Computed values

monoclinic Ge2BiSb3Te8 (Cm) by HSE06@PBE (remark: doubtful: the step to a band edge, which was taken from another method's bands, may not hold here) -> calculated energy band gap 0.35 eV
rhombohedral BiSbSe2Te (R-3m), atomically thin sheet, thickness of 3 layers by SevenNet-l3i5+D3(BJ) (machine-learned potential) -> cleavage energy Ecl 0.41 J m⁻²
monoclinic Ge2Si3 (C2/m) by DFT-HSE06 -> calculated min. direct gap 1.434 eV
trigonal GeSSe (P3m1), atomically thin sheet, thickness of 3 layers by SCAN (remark: doubtful: so small a gap may close between the k-points) -> calculated energy band gap 0.05 eV
SiO2, (100) film, about 8 Å thick, with Se for the outermost O by DFT (LDA) -> calculated energy band gap 0.00 eV
tetragonal CsLiTeO4 (I-4), (100) facet, 9.1 Å thick by DFT-PBE -> γ_surf 0.24 J m⁻²
trigonal In2SbP (P3m1) by r2SCAN+rVV10 -> VRH shear modulus G 24.94 GPa, VRH Young's modulus 64.96 GPa, elastic tensor component C11 89.15 GPa, elastic tensor component C12 40.94 GPa, elastic tensor component C13 30.21 GPa, elastic tensor component C33 112.2 GPa
Ta2Nb4C3 (C2/m), neutral Ta-on-Nb antisite (site 1 of 2), 27-atom cell, from the pure elements by DFT-PBEsol -> energy of formation -0.15 eV
hexagonal boron arsenide (P6_3/mmc), atomically thin sheet, thickness of 2 layers by DFT-HSE06 -> ionization potential (IP) 5.24 eV
monoclinic W2Se3S (Cm), atomically thin sheet, 1L by RPBE -> calculated energy band gap 1.70 eV
SrRuO3 (I4/mcm) by DFT-r2SCAN -> density of electronic states g(E) within roughly 0.4 eV on either side of the Fermi level 0.298 states/eV per atom, spin polarisation near the Fermi level -76.09 %, maximum local spin moment 1.428 μB; vs lab value: SrRuO3 (Pnma): ordered moment 1.4 μB (for Ru, neutron powder diffraction)
trigonal SnSi4C3Ge2 (P3m1), neutral tin-on-carbon antisite (Sn_C) (site 2 of 3), calculated in a cell of 30 atoms by vdW-DF-C09 -> density of electronic states g(E) within roughly 0.4 eV on either side of the Fermi level 0.135 states/eV per atom
Ni2CuAg3 (Amm2) by DFT-PBEsol -> mass density 10.21 g cm⁻³, nearest-neighbor distance averaged over all atoms 2.577 Å, a-axis length 3.821 Å, b lattice parameter 3.822 Å, unit-cell edge length c 11.24 Å, mean separation ⟨d⟩ between copper and its 12 closest neighbors 2.695 Å
tetragonal IrCuAl4 (I422) by DFT-PBE -> a-axis length 6.081 Å, unit-cell edge length c 5.001 Å, mass density 6.531 g cm⁻³, nearest-neighbor distance averaged over all atoms 2.568 Å, mean separation ⟨d⟩ between iridium and its 10 closest neighbors 2.582 Å
orthorhombic tantala (Cmmm), (010) facet, 13.0 Å thick by MACE-MPA-0 (machine-learned potential) -> γ_surf 0.69 J m⁻²
ThOSe (P4/nmm), As substituting for Se, 1 in 8 by DFT-PBEsol (remark: doubtful) -> net spin magnetisation per cell 0.106 μB, maximum local spin moment 0.033 μB
Ga2Al2SbAs3 (Fmm2) by DFT-PBEsol -> cell volume per atom 24.2 Å³ per atom
tetragonal NaLuO2 (I4_1/amd) by MACE-MPA-0 (machine-learned potential) -> elastic tensor component C44 67.91 GPa, Poisson's ratio (Hill) 0.232, isotropic aggregate VP 5.072 km/s, isotropic aggregate VS 2.995 km/s, θD from elastic constants 420.1 K
trigonal HgCd2S2Se (P3m1), (11-20) facet, 8.4 Å thick by PBE+D4 -> γ_surf 0.42 J m⁻²
MnP-type platinum silicide, (010) facet, 3.6 Å thick by PET-OMat-S (machine-learned potential) -> γ_surf 1.07 J m⁻²
VAg3 (Pm-3m), (111) surface, 4.8 Å film by DFT (LDA) -> electron work function 4.60 eV
rhombohedral Fe3Ni4 (R3m) by DFT-PBE -> enthalpy of formation 0.01 eV atom⁻¹
B2AsN (Cm) by DFT-r2SCAN -> mean high-frequency relative permittivity 7.788, mean long-wavelength refractive index 2.791
monoclinic HfTiS2Se2 (P2/m), atomically thin sheet, 1L by PET-OMat-S (machine-learned potential) (remark: doubtful: it includes the strain energy of another functional's geometry) -> enthalpy of formation -1.33 eV atom⁻¹